{"compound": "Ba1 Ge7 P12 (21̄1̄3)", "space_group": "R3̄", "method": "r2SCAN", "surface energy [J/m2]": 0.01}
{"compound": "γ-Ni₂Zn₁₁", "method": "r2SCAN", "net magnetic moment [μB/atom]": 0.00}
{"compound": "Cr1 In3 O6 (213̄4)", "space_group": "R3̄", "method": "r2SCAN", "ionization energy [eV]": 4.58}
{"compound": "Mg4 O9 V2 (101̄4)", "space_group": "P3̄c1", "method": "r2SCAN+U", "ionization energy [eV]": 6.46}
{"compound": "Sr2SnO4", "space_group": "Cmce", "method": "r2SCAN", "density [g/cm³]": 5.71, "energy above competing phases [meV/atom]": -10, "cohesive energy [eV/atom]": 5.24}
{"compound": "Al1 B2 Bi1 O6", "space_group": "C2", "method": "r2SCAN", "remark": "the crystal is unstable", "energy to give off O2 [eV per molecule]": 3.42}
{"compound": "Rh3 Y1", "space_group": "P6₃/mmc", "method": "r2SCAN", "volume [Å³/atom]": 17.1}
{"compound": "Mn4Al11", "space_group": "P-1", "method": "r2SCAN", "bulk modulus [GPa]": 93}
{"compound": "cristobalite-type boron arsenate", "method": "r2SCAN", "formation energy [eV/atom]": -1.80}
{"compound": "Fe9 O24 Ti7", "space_group": "P1", "method": "r2SCAN+U", "volume [Å³/atom]": 10.5}
{"compound": "Hg1 O2 Sr1", "space_group": "R3̄m", "method": "AFQMC on cohesion (against r2SCAN)", "correction by AFQMC to the cohesive energy [eV per atom]": -0.06}
{"compound": "Ti3Sn7O20", "space_group": "Cmmm", "method": "r2SCAN", "volume [Å³/atom]": 11.6}
{"compound": "Cu4 Ge4 Ho3", "space_group": "Immm", "method": "r2SCAN", "density [g/cm³]": 9.14, "energy above competing phases [meV/atom]": -30, "states at Fermi level [per eV per atom]": 0.19}
{"compound": "CuAl2-type Zr₂Ni", "method": "r2SCAN", "ratio of the density of states at the Fermi level to its mean on the emptier side": 0.929, "mean density of states on the emptier side [per eV per atom]": 1.02}
{"compound": "C2 Ga1 Ta3", "space_group": "P6₃/mmc", "method": "r2SCAN", "net magnetic moment [μB/atom]": 0.00}
{"compound": "B2 Ca1 Ge1 O6", "space_group": "R3̄", "method": "r2SCAN", "formation energy [eV/atom]": -2.60}
{"compound": "Ag1 Cd2 In1 S4 (0 0 1)", "space_group": "Cm", "method": "r2SCAN+rVV10", "remark": "may be polar", "surface energy [J/m2]": 0.63}
{"compound": "Cl6 Li2 Sn1", "space_group": "P3̄1m", "method": "AFQMC on cohesion (against r2SCAN+rVV10)", "correction by AFQMC to the cohesive energy [eV per atom]": -0.02}
{"compound": "Be1 I4 Li2", "space_group": "I4̄", "method": "r2SCAN+rVV10", "volume [Å³/atom]": 31.7}
{"compound": "Mo2 O6 Sc1 (0 1 0)", "space_group": "P2₁/c", "method": "r2SCAN", "surface energy [J/m2]": 1.05}
{"compound": "Ge1 N1 Ti3 (1 3 0)", "space_group": "Cmcm", "method": "r2SCAN", "surface energy [J/m2]": 1.71}
{"compound": "In1 Ti2 Zn1 (2 1 1)", "space_group": "P4/mmm", "method": "PBEsol", "surface energy [J/m2]": 1.83}
{"compound": "β-zirconium nitride chloride", "method": "HSE06", "computed band gap [eV]": 2.73, "lab value": "band gap 3.0 eV"}
{"compound": "Zr2S3", "space_group": "C2/m", "system": "(001) surface", "method": "PBEsol", "surface energy [J/m2]": 0.74}